Q: What does r²SCAN give for Ca$_2$H$_2$Te in P$\bar{3}$m1?
A: The volume is 21 Å³ per atom.

In experiments on CaMnSn (P4/nmm), the volume is 25.16 Å³/atom (diffraction).
Q: What does r²SCAN+rVV10 give for CaMnSn in P4/nmm?
A: The volume is 25 Å³ per atom.

Task: estimate the r²SCAN+rVV10 result for ScNiC in P4$_2$/mmc.
Answer: volume 13 Å³ per atom

Task: estimate the vdW-DF3-opt2 result for KCdI$_3$ in R3c.
Answer: volume 39 Å³ per atom

Experimentally, Na2BeF4 (Pnma) has a volume of 12.49 Å³/atom (diffraction).
Q: What does r²SCAN+rVV10 give for Na$_2$BeF$_4$ in Pnma?
A: The volume is 11 Å³ per atom.

Q: What does r²SCAN+rVV10 give for Na$_2$SnAs$_2$ in I$\bar{4}$2d?
A: The volume is 26 Å³ per atom.

Q: What does r²SCAN+rVV10 give for LaCu6O in Cmcm?
A: The volume is 14 Å³ per atom.

Q: What does r²SCAN give for NaPtTl in F$\bar{4}$3m?
A: The volume is 24 Å³ per atom.

Q: What does r²SCAN+rVV10 give for PbPtI$_6$ in C2/c?
A: The volume is 38 Å³ per atom.

Experiment gives CdSbS2Br (C2/m) a volume of 24.56 Å³/atom (293 K, diffraction).
Task: estimate the r²SCAN+rVV10 result for CdSbS$_2$Br in C2/m.
Answer: volume 25 Å³ per atom

Experimentally, LuCuS2 (Pnma) has a volume of 20.06 Å³/atom (diffraction).
Q: What does r²SCAN give for LuCuS$_2$ in R3m?
A: The volume is 20 Å³ per atom.

As measured, ZnCO3 (R-3c) has a volume of 9.39 Å³/atom (diffraction).
Q: What does HSE give for smithsonite (ZnCO3) in R-3c?
A: The volume is 9 Å³ per atom.

Task: estimate the r²SCAN result for Ti5CuAlC3 in R3m.
Answer: volume 13 Å³ per atom

Q: What does r²SCAN give for Re2B3 in P63/mmc?
A: The volume is 10 Å³ per atom.

Task: estimate the r²SCAN+rVV10 result for Cs$_2$Pd$_3$Bi$_3$ in P$\bar{6}$m2.
Answer: volume 34 Å³ per atom

In the lab, ZnAs2 (P21/c) shows a volume of 23.29 Å³/atom (diffraction).
Task: estimate the r²SCAN result for ZnAs$_2$ in I4$_1$22.
Answer: volume 21 Å³ per atom